Calculated properties

| Formula | Symmetry | System | Method | Atomic volume [Å3/atom] | measured |
|---|---|---|---|---|---|
| C<sub>4</sub>H<sub>5</sub>N<sub>3</sub>O<sub>2</sub> | P1 | 3 GPa | r²SCAN+D4 | 8.2 | C4H5N3O2 (P1) at ambient pressure: volume = 9.69 Å³/atom (105 K, diffraction) |
| CaLa<sub>2</sub>SnO<sub>6</sub> | R-3 | - | MACE-MPA-0 (machine-learned potential) | 14.9 | - |
| ordered Bi₂S₀.₅Se₀.₅Te₂ | #160 | +1% axial strain in the [112̄0] direction | rev-vdW-DF2 | 32.2 | - |
| Ti<sub>3</sub>VC<sub>2</sub>P<sub>2</sub> | P-3m1 | - | DFT (PBEsol) | 11.8 | - |
| Li<sub>3</sub>NbO<sub>8</sub> | I-42m | - | DFT (PBEsol) | 10.5 | - |
| SrHfGe2O6 | F-43m | - | r²SCAN+rVV10 | 12.0 | - |
| TiGa<sub>2</sub> | Cmmm | - | DFT (PBEsol) | 15.3 | - |
| LaMnSbO6 | P312 | at 9 GPa | r2SCAN meta-GGA | 12.5 | - |